When L12 AgCu3 (#221) is calculated with EAM (force field), the atomic volume is 14 Å3/atom.
We ran SevenNet-0 (machine-learned potential) on WPtNi2Al4 (#160) and found that its atomic volume is 14 Å3/atom.
We ran PET-OMat-S (machine-learned potential) on 2H-ScCuO2 (#194) and found that its atomic volume is 13 Å3/atom. As measured, ScCuO2 (P63/mmc) has a volume of 12.79 Å³/atom (250 K, diffraction).
When PtAlO4 (#65) is calculated with GGA-PBEsol, the atomic volume is 10 Å3/atom.
We ran DFT-LDA on WMoAuAl5 (#25) and found that its atomic volume is 15 Å3/atom.
When BaSrAl4S4Se4 (#21) is calculated with MACE-MPA-0 (machine-learned potential), the atomic volume is 27 Å3/atom.
We ran SevenNet-0 (machine-learned potential) on Ca3CoC4 (#12) (remark: doubtful: it relaxed to a cell whose proportions differ from the given one's by over 8%) and found that its atomic volume is 16 Å3/atom.
We ran r2SCAN+rVV10+SOC on Nb3Ru5Ni4 (Pmmm) (-2% biaxial strain in the (100) plane) and found that its atomic volume is 13 Å3/atom.
When YLuAl2O6 (#164) (-1% uniaxial deformation along [1-100]) is calculated with revTPSS, the atomic volume is 11 Å3/atom.
When As4Te5 (#11) is calculated with PET-OMAD-S+D3(BJ) (machine-learned potential), the atomic volume is 27 Å3/atom.
When PtNi4 (#87) (+0.8% (001) biaxial strain) is calculated with MACE-MPA-0 (machine-learned potential), the atomic volume is 12 Å3/atom.
We ran SevenNet-l3i5 (machine-learned potential) on CuGaSi2O6 (R3) and found that its atomic volume is 9 Å3/atom.
When ordered SnS1.5Se0.5 (#12) (+1% (001) biaxial strain) is calculated with CHGNet 0.3.0+D3(BJ) (machine-learned potential), the atomic volume is 23 Å3/atom.
We ran rVV10 on C14H14B2N2O12Pt (#2) (pressure: 6 GPa) (remark: doubtful: the cell isn't fully relaxed) and found that its atomic volume is 8 Å3/atom. Experimentally, C14H14B2N2O12Pt (P-1) at ambient pressure has a volume of 9.90 Å³/atom (173 K, diffraction).
We ran rev-vdW-DF2 on Lu2CCl2 (#166) (pressure: 1 GPa) and found that its atomic volume is 20 Å3/atom.
We ran r²SCAN on Ba3ScFe2O9 (#164) and found that its atomic volume is 13 Å3/atom.
When CoRh3Bi4P4 (#1) is calculated with GGA-PBEsol, the atomic volume is 19 Å3/atom.
We ran GGA-PBEsol on Ag7Zr6F31 (#148) (+1% uniaxial deformation along [11-20]) and found that its atomic volume is 12 Å3/atom. Experimentally, unstrained Ag7Zr6F31 (R-3) has a volume of 12.61 Å³/atom (diffraction).
When C5H10CdN4O4S2 (P212121) is calculated with r2SCAN+D3(BJ), the atomic volume is 11 Å3/atom.
When AgCd2AlSe4 (#38) is calculated with GGA-PBEsol (remark: doubtful: it relaxed to a cell whose proportions differ from the given one's by over 8%), the atomic volume is 27 Å3/atom.
We ran r2SCAN+SOC on cubic GeTe (Fm-3m) (at 4 GPa) and found that its atomic volume is 25 Å3/atom. In the lab, GeTe (Fm-3m) at ambient pressure shows a volume of 27.16 Å³/atom (diffraction).
We ran GGA-PBEsol on Pd4Mg3Al (#123) (ordered P4/mmm structure with 33% unlike-atom pairs) and found that its atomic volume is 15 Å3/atom.
We ran r²SCAN on GaAl3SbAs3 (#156) (+1.2% (0001) biaxial strain) and found that its atomic volume is 25 Å3/atom.
When TiPdNiAl (#187) (-2% (10-10) biaxial strain) is calculated with EAM (force field), the atomic volume is 16 Å3/atom.